Computed values

Compound, Symmetry, System, Method, Remark, Result, experiment
Cd2SSe, Pmn21, "(100) surface, 8.3 Å film", DFT-LDA, -, EA 4.49 eV, -
PbSnSi2Ge4, Cm, -, GFN1-xTB (tight binding), -, mean atomic volume 26.2 Å^3/atom, -
BiPbRh, Ima2, "(010) surface plane, thickness t = 13.4 Å", DFT (PBEsol), -, vacuum work function 3.94 eV, -
TaNbN2, Pmm2, "C substituting for N (next to 2 Nb and 4 Ta), 1 in 16", PET-OMAD-S (machine-learned potential), -, substitution energy E_sub 1.67 eV, -
KBiS2, R-3m, -, DFT (PBE), -, computed lowest direct bandgap 1.768 eV, "KBiS2 (alloy, Fm-3m): band gap 1.23 eV (diffuse reflectance)"
L10 iron palladium, -, "(110) surface plane, thickness t = 5.7 Å", DFT (PBEsol), -, mean NN distance 2.591 Å; distance between the top and bottom atomic planes of the slab 3.802 Å; separation of the closest pair of atoms 2.558 Å, -
PtAuSn8, C222, "(010) surface, 5.9 Å film", DFT (PBE), doubtful, density of electronic states g(E) within roughly 0.2 eV on either side of the Fermi level 0.199 states/eV per atom, -
Cd2PI, P3m1, "(11-20) surface plane, thickness t = 4.3 Å", PBE0@PBE, -, computed bandgap 3.75 eV, -
KLaAl8, C2/m, "(010) surface, 8.9 Å film", PET-OMat-S (machine-learned potential), -, surface energy σ 0.75 J/m2, -
ZrSiO4 (zirconium silicate), I-4m2, "(100) surface plane, thickness t = 5.6 Å", DFT (PBEsol), -, ionisation energy 5.90 eV, -
W2Si3Ge, Amm2, -, DFT (PBEsol), -, ΔH_f -0.32 eV atom⁻¹, -
SnAl2PbO6, R3, -, rSCAN, doubtful: it includes the strain energy of another functional's geometry, ΔH_f -2.34 eV atom⁻¹, -